First-principles data

Q: What does HISS give for the (100) surface of Li2ZnSiS4 (I-4) (11.1 Å film)?
A: The calculated VBM–CBM gap is 4.43 eV.
Experiment gives bulk Li2ZnSiS4 (orthorhombic) a band gap of 3.9 eV.

Q: What does DFT-HSE06 give for tetragonal GaNi$_{6}$Ti (P4/mmm)?
A: The calculated VBM–CBM gap is 0.00 eV.

Q: What does DFT-HSE06 give for the (110) surface of MnFePtNi3 (P4mm) (7.4 Å film)?
A: The calculated VBM–CBM gap is 0.00 eV.

Q: What does DFT-HSE06 give for orthorhombic CdO$_{3}$Sr$_{2}$ (0 0 1) (Immm) (10.4 Å film)?
A: The calculated VBM–CBM gap is 2.19 eV.

Q: What does HSE12s give for monoclinic Au$_{3}$Bi$_{2}$In$_{2}$ (0 0 1) (C2/m) (11.5 Å film)?
A: The calculated VBM–CBM gap is 0.00 eV.

Task: estimate the DFT-HSE06 result for orthorhombic CsCuSe (Cmcm).
Answer: calculated VBM–CBM gap 2.77 eV

Task: estimate the HISS+SOC result for cadmium silicon phosphide chalcopyrite.
Answer: calculated VBM–CBM gap 2.28 eV
As measured, it has a band gap of 2.2 eV.

Q: What does DFT-PBEsol give for monoclinic N$_{3}$PSn$_{2}$ (P2$_{1}$)?
A: The calculated VBM–CBM gap is 0.00 eV.

Q: What does vdW-DF3-opt2 give for rhombohedral NaSSeY (11$\bar{2}$0) (R3m) (6.0 Å film)?
A: The calculated VBM–CBM gap is 1.52 eV.

Q: What does DFT (LDA) give for A15 triniobium tin?
A: The calculated VBM–CBM gap is 0.00 eV.
In the lab, it shows a band gap of 0 eV (A15, a metal, no gap).

Task: estimate the DFT-r2SCAN result for the (10-10) surface of LaCuIn (P-62m) (6.4 Å film).
Answer: calculated VBM–CBM gap 0.00 eV

Task: estimate the DFT-r2SCAN result for the (100) surface of LaIrPdGa2 (P4/nmm) (6.4 Å film).
Answer: calculated VBM–CBM gap 0.00 eV

Task: estimate the DFT-PBEsol result for the (11$\bar{2}$0) face of hexagonal CaZnOS (calcium zinc oxysulfide) (P6$_{3}$mc) (3.7 Å film).
Answer: calculated VBM–CBM gap 3.13 eV
As measured, bulk CaZnOS (P63mc) has a band gap of 3.7 eV (experimental value quoted from Sambrook et al. 2007).

Task: estimate the DFT-PBEsol result for tetragonal Au$_{8}$FeMnZn$_{6}$ (I4/mmm).
Answer: calculated VBM–CBM gap 0.00 eV

Task: estimate the DFT-HSE06 result for rhombohedral ordered Hg$_{0.25}$Zn$_{0.75}$S$_{0.75}$Se$_{0.25}$ (11$\bar{2}$0) (R3m) (3.9 Å film).
Answer: calculated VBM–CBM gap 3.16 eV

Task: estimate the DFT-HSE06 result for monoclinic AsRuSe (1 1 0) (P2$_{1}$/c) (8.2 Å film).
Answer: calculated VBM–CBM gap 0.72 eV